First-principles data

## yttrium germanide (YGe) [P63/mmc, no. 194], starting from the wurtzite structure
optB88-vdW results
formation energy: -0.41 eV/atom

## AuAsS4 [C2/c, no. 15]
PBEsol results
formation energy: 0.04 eV/atom

## hafnium iron nitride (Hf2FeN) [R-3m, no. 166]
mBEEF results
remark: doubtful: it includes the strain energy of another functional's geometry
formation energy: -0.86 eV/atom

## CsCrSe2 [R-3m]
PET-OMat-S (machine-learned potential) results
formation energy: -0.77 eV/atom

## scandium sulfide (Sc4S) [Cmce, no. 64]
SevenNet-0 (machine-learned potential) results
formation energy: -0.76 eV/atom

## Hg6TeS5 [P31m, no. 157]
WC results
remark: doubtful: it includes the strain energy of another functional's geometry
formation energy: -0.18 eV/atom

## Pt-Ni-Au-Al compound Pt2NiAuAl6 [P3m1, no. 156]
HSE06 results
formation energy: -0.85 eV/atom

## CuInTe2 [Pmn21]
HSE06 results
formation energy: -0.37 eV/atom
measured: CuInTe2 (I-42d): formation enthalpy = -107.1 kJ/mol

## Co-Ni-Pd compound CoNiPd2 [P-6m2, no. 187]
r²SCAN results
remark: doubtful: it includes the strain energy of another functional's geometry
formation energy: 0.09 eV/atom

## TiMo2Mn [F-43m]
HSE06 results
remark: doubtful: it includes the strain energy of another functional's geometry
formation energy: 0.36 eV/atom

## BiSeI [P21/m, no. 11]
SevenNet-0+D3(BJ) (machine-learned potential) results
remark: doubtful: it relaxed to a cell whose proportions differ from the given one's by over 8%
formation energy: -0.61 eV/atom
measured: BiSeI (Pnma): formation enthalpy = -102.4 kJ/mol (powder, 298 K, EMF with an ionic-liquid electrolyte)

## In2Ga2Te3O3 [Cm, no. 8]
rev-vdW-DF2 results
formation energy: -0.88 eV/atom

## Cu3Si2GeP6 [C2, no. 5]
PBEsol results
formation energy: -0.14 eV/atom

## Re2Ag [Fmmm]
PET-OMAD-S (machine-learned potential) results
formation energy: 0.42 eV/atom

## calcium copper oxide (Ca3Cu2O5) [Immm, no. 71]
r²SCAN results
formation energy: -2.26 eV/atom

## Li2Ba2AsBi [Ama2]
BEEF-vdW results
remark: doubtful: it includes the strain energy of another functional's geometry
formation energy: -0.91 eV/atom